Hg3SeTe2 (I-4m2), on the lattice of Cd3SeTe2
functional: B3LYP
calculated energy band gap: 0.3 eV

spinel MgIn2O4 (Fd-3m)
functional: HSE06@PBE
calculated energy band gap: 3.5 eV

indium gallium aluminum oxide (In$_2$GaAlO$_6$) (R3, no. 146), +2.4% equibiaxial strain in (0001), other strain components zero
functional: PBE
calculated energy band gap: 1.6 eV

GeSi3C3Sn (Cm), -0.5% biaxial strain in the (100) plane
functional: r2SCAN
calculated energy band gap: 0.0 eV

monoclinic In$_2$Ge$_2$O$_7$, external pressure of 2.5 GPa
functional: HSE06@PBE
calculated energy band gap: 3.6 eV
experiment: In2Ge2O7 (C2/m) at ambient pressure: band gap 4.43 eV

wurtzite GaN (P63mc), +1% biaxial strain in the (0001) plane
functional: GLLB-SC
calculated energy band gap: 3.1 eV
experiment: unstrained GaN (2H, P63mc): band gap 3.4 eV

ScZnInO4 (R3m), +1.5% shear strain between [0001] and [1-100]
functional: LDA
calculated energy band gap: 1.8 eV

BiSbSe$_2$Te (R3m, no. 160)
functional: GW (G0W0 from PBE)
remark: doubtful: the gap is so narrow that the bands may be crossed or inverted
calculated energy band gap: 0.1 eV
experiment: BiSbSe2Te (tetradymite solid solution, R-3m): band gap 0.3 eV (77 K, scanning tunneling spectroscopy)